ScB12 (Fm-3m) by PBEsol -> bulk modulus 224 GPa
AgCu₂SbTe₄ (102) (I4̄2m, No. 121) by r2SCAN -> work function 5.2 eV
Ag₂CdSiO₄ (I4̄, No. 82) by r2SCANh -> calculated least direct gap 1.93 eV, density 6.58 g/cm³, energy above competing phases 67 meV/atom
ZnInAlTe4 (I-4) by HSE06 -> calculated band gap 1.9 eV
MgAl2Se4 (R-3m) by the study of doping limits (r2SCAN+rVV10, against HSE06's band edges) -> n-type doping limit below the conduction-band bottom 0.451 eV, p-type doping limit above the valence-band top 0.62 eV
Pr₂BiN (P4/nmm, No. 129) by r2SCAN (remark: 4f moments left out) -> magnetic moment 0.0 μB per atom
Ga₂MoO₆ (Pbcn, No. 60) by G0W0@r2SCAN (with r2SCAN's spin-orbit coupling added) -> calculated least direct gap by G0W0 with spin-orbit coupling 3.25 eV, calculated excess of the least direct gap over the band gap by G0W0 with spin-orbit coupling 0.00 eV
Mg₂ZnP₂ (P3m1, No. 156) by r2SCAN+rVV10 -> volume 18 Å³ per atom
CaPt₅ (P6/mmm, No. 191) by r2SCAN -> density 15.50 g/cm³, energy above competing phases -27 meV/atom, cohesive energy 5.67 eV/atom, states at Fermi level 0.52 per eV per atom
Sc4As3S (Cmmm) by r2SCAN+rVV10 -> density 4.62 g/cm³, energy above competing phases 3 meV/atom, cohesive energy 5.41 eV/atom, states at Fermi level 0.23 per eV per atom
WCr (Cmmm, No. 65) by r2SCAN -> shear modulus 134 GPa, Young's modulus 334 GPa
Sr₂VCl₆ (102̄) (P2₁/c, No. 14) by r2SCAN -> ionization energy 4.9 eV
TiTe₇S₁₆ (R3̄m, No. 166) by r2SCAN+D3, from the elastic constants -> longitudinal sound speed of a polycrystal 3.74 km/s, shear sound speed of a polycrystal 2.14 km/s, Debye temperature from the elastic constants 216 K
Ba₂Rh₂Pb (114) (Immm, No. 71) by r2SCAN -> work function 2.2 eV
AgCuAl₂S₄ (I4̄, No. 82) by HSE06 -> magnetic moment 0.0 μB per atom
BaAuO₂ (C2/m, No. 12) by HSE06 -> calculated least direct gap 2.99 eV
manganese titanate-II by r2SCAN+U -> energy of a vacancy of O in a face 4.67 eV
chromium gallium carbide (101̄0) (P6₃/mmc, No. 194) by r2SCAN -> surface energy 1.9 J/m²
Hg3CdTe4 (P-43m), interstitial C by r2SCAN+rVV10 (remark: with the framework broken) -> binding energy of one added C atom -4.82 eV
Cd₄Te₆O₁₃Cl₆ (P1̄, No. 2) by a hybrid's calculation of manganese's light (HSE06 ΔSCF on r2SCAN+U's structure, scaled to measurement) -> energy of Mn²⁺'s emission 1.943 eV
Y₃Fe₄Al₂ (P1̄, No. 2) by r2SCAN -> bulk modulus 82 GPa
wurtz-stannite Cu₂MgSiSe₄, compare: mixture by RPBE against the same mixture relaxed again -> energy in RPBE above the mixture of its competing phases 10 meV per atom
Y4SbS2 (Cmcm) by r2SCAN+rVV10 -> formation energy -1.7 eV per atom
In₇OsAs₈S₃₂ (C2, No. 5) by r2SCAN -> formation energy -0.3 eV per atom